Calculated properties

rhombohedral GeSe (R3m, No. 160); RPBE (remark: doubtful: it relaxed to a cell whose proportions differ from the given one's by over 8%); calculated direct gap Eg,dir: 0.673 eV [lab value: GeSe (Pnma): smallest direct gap = 1.15 eV (single crystal, room-temperature absorption)]
Al2InN5Sc2 (R-3m, No. 166), sheared by +3% between the [11-20] and [1-100] axes; PBE; calculated direct gap Eg,dir: 1.582 eV
Al2InO6Sc (R3, No. 146); PBEsol; calculated direct gap Eg,dir: 3.529 eV
Hf2N2O (Cmc2_1, No. 36); B3LYP; calculated direct gap Eg,dir: 4.906 eV